[HSE06] Sb2Se3 in P21/c, (010) surface, ending in Se over Se and 2 Sb, from the bulk band edges: ionization energy = 5.52 eV; vs experimental value: Sb2Se3 (orthorhombic, Pbnm setting, Pnma): ionisation energy 5.13 eV ((100) face, XPS valence band edge and secondary electron cut-off)
[HSE06] Y2SiO4S(011) surface in Pbcm, no. 57, O-terminated, with S beneath, from the bulk band edges: ionization energy = 5.22 eV